Q: What does DFT-r2SCAN give for AlB3Sb4 [C2/m] (remark: doubtful: it includes the strain energy of another functional's geometry)?
A: The formation energy is 0.30 eV atom⁻¹.

Task: estimate the DFT-r2SCAN result for GaNi2Al [Fm-3m].
Answer: C44 120.6 GPa and Voigt-Reuss-Hill Poisson ratio ν_VRH 0.338

Task: estimate the DFT-PBE result for CsCl-type MnZn (-2.4% biaxial strain parallel to (001)).
Answer: crystal density 7.206 g/cm³, ⟨d_NN⟩ 2.624 Å, minimum distance from Zn to its nearest neighbors 2.624 Å, maximum distance from Zn to its first-shell neighbors 2.624 Å and out-of-plane strain ε_⊥ for the (001) orientation 5.101 %

Task: estimate the SevenNet-0 (machine-learned potential) result for CuAlSSe [Cc].
Answer: wavenumber of the lowest-lying optical phonon at the Brillouin zone centre (negative if imaginary) 66.47 1/cm

When KCl (Fm-3m) at ambient pressure is measured, the volume is 31.08 Å³/atom (298 K, diffraction).
Task: estimate the DFT-r2SCAN result for sylvite (potassium chloride) (under 3 GPa).
Answer: cell volume per atom 27.7 A^3/atom

Q: What does DFT-PBE give for NbSi3C2Ge2 [Cm]?
A: The theoretical band gap E_g is 0.00 eV.

Q: What does PET-MAD-S 1.6 (machine-learned potential) give for Cs3Cl2Br [Immm] (-2.4% uniaxial strain parallel to [100])?
A: The cell volume per atom is 44.3 A^3/atom.

Q: What does DFT-PBEsol give for HfVO4 [I-4m2] (spins alternating (101) planes)?
A: The crystal density is 6.544 g/cm³ and the ⟨d_NN⟩ is 1.892 Å.